Co2 Fe3 Ni1 [P4/mmm, tetragonal] / PBEsol / volume per atom: 11.0 Å3/atom
CuAl2O4 spinel, using the CuCr2O4 cell parameters / PBEsol / ⟨d_NN⟩: 1.955 angstrom / Al-site bond length averaged over the 6 nearest neighbours: 1.947 angstrom
Fe1 Nb1 O6 Sr2 [P4/mmm, tetragonal] / PBE (remark: not the ground state) / formation enthalpy: -2.51 eV atom⁻¹
Ga1 In1 O3 [R32, rhombohedral], +4.5% shear deformation between [0001] and [1-100] / PBE / ⟨d_NN⟩: 2.034 angstrom / shortest bond length from Ga to its first coordination sphere: 1.979 angstrom / distance from Ga to its farthest first-shell neighbor: 2.155 angstrom
ordered ZnS0.5Se0.5 [P3m1, trigonal], (0001) in-plane biaxial strain of -1.5% / MS2 / electron effective mass: 0.16 m₀
Se [P3121], +1% uniaxial strain along [11-20] / PBE+D3(BJ) / volume per atom: 24.6 Å3/atom; vs lab value: unstrained Se (P3121): volume 27.26 Å³/atom (diffraction)
Co2 Ni2 Pd1 Pt3 [P4mm, tetragonal] / r2SCAN / net magnetization: 0.90 Bohr magnetons per atom
galena (PbS) [Fm-3m, cubic], +4.5% uniaxial deformation along [110], cell otherwise fixed / PW91 / strain energy E_s: 14.22 meV per atom / uniaxial stress (tension positive): 3.678 GPa
γ-TiH [P42/mmc, tetragonal], (001) in-plane biaxial strain of +1.5% / PBE / frequency of the lowest Γ-point optical mode (negative values denote imaginary frequencies): 189.8 cm⁻¹
CoPt [Pm-3m] / PBE / DOS near E_F (about ±0.2 eV): 1.664 states/eV per atom / mean Fermi velocity ⟨v_F⟩: 2.473 10⁵ m/s / near-E_F spin polarization: -86.54 % / maximum local spin moment: 1.973 Bohr magnetons; vs lab value: CoPt (P4/mmm): ordered moment 1.7 μB (for Co, on a powder)
AgCu5Al2 [R-3m] / PET-OMat-S (machine-learned potential) / bulk modulus: 125 GPa
Nb3MoS7Se [P3m1] / LDA (remark: doubtful) / DOS near E_F (about ±0.4 eV): 0.532 states/eV per atom
rutile CoF2, (001) in-plane biaxial strain of -1.2% / r2SCAN+rVV10 / net magnetization: 0.00 Bohr magnetons per atom
CuPt-ordered InP0.5As0.5, (0001) in-plane biaxial strain of +3%, no out-of-plane cell relaxation / rSCAN (remark: doubtful: the gap is so narrow that the bands may be crossed or inverted) / computed E_g (direct): 0.094 eV
B2 CoGa [Pm-3m, cubic], (001) in-plane biaxial strain of -3% / PET-MAD-S 1.6 (machine-learned potential) / strain energy E_s: 12.24 meV per atom / average in-plane stress (tensile positive): -4.562 GPa
Co3 Cu3 Sb2 [P4mm, tetragonal] / PBEsol / formation enthalpy: 0.12 eV atom⁻¹